Simulation summary

At the PBE+D3(BJ) level, Nb2Mo2S5Se3 (P3m1) (+0.8% biaxial strain in the (0001) plane) shows a volume of 19.1 Å³/atom.
At the r2SCAN level, Pb2ZrSiO6 (Amm2) shows a hole mass (harmonic mean over directions) of 0.502 m_e.
According to PBE, LaTiO2S (P4/mmm) (at 4 GPa) has a volume of 14.9 Å³/atom.
According to PBE, NaLiSO (P3m1) (at 5 GPa) has a change in volume of -12.78 %.
According to LDA, ordered GaSb0.75P0.25 (P-43m) (remark: without LO-TO splitting) has a highest zone-center phonon of 316 cm-1.
According to PET-OMAD-S+D3(BJ) (machine-learned potential), CuAu-ordered GaP0.5As0.5 (P-4m2) has an elastic constant C44 of 52.84 GPa, a Poisson's ratio (Hill average) of 0.276, a Vickers hardness (empirical estimate) of 6.004 GPa, a longitudinal speed of sound in a polycrystal of 5.112 km/s, a transverse speed of sound in a polycrystal of 2.845 km/s and an elastic Debye temperature of 343.3 K.
In the lab, Ga0.75Al0.25N (alloy, P63mc) shows a band gap of 3.95 eV (film, 106 nm, 300 K, spectroscopic ellipsometry). According to HSE06@PBE, ordered Ga0.75Al0.25N (Pm) (+3% shear strain between [010] and [001]) has a computed band gap of 3.66 eV.
At the LDA level, ordered Sn0.5Si0.5O2 (Cmmm) (-0.8% biaxial strain in the (100) plane) shows a computed band gap of 2.54 eV.
At the PET-OMat-S (machine-learned potential) level, Fe3CdSn (R3m) shows a lowest optical phonon at the zone centre (negative if imaginary) of 67.25 cm⁻¹.
At the PBEsol+D3(BJ) level, ordered AlSeCl0.5Br0.5 (Pmm2) (remark: doubtful) shows a hole mass (harmonic mean over directions) of 0.453 m_e.
At the PBEsol level, Ti6CN5 (P2/m) (+1.5% uniaxial strain along [010]) shows a volume of 9.5 Å³/atom.
According to EAM (force field), sigma-phase Ta2Al has a volume of 18.1 Å³/atom.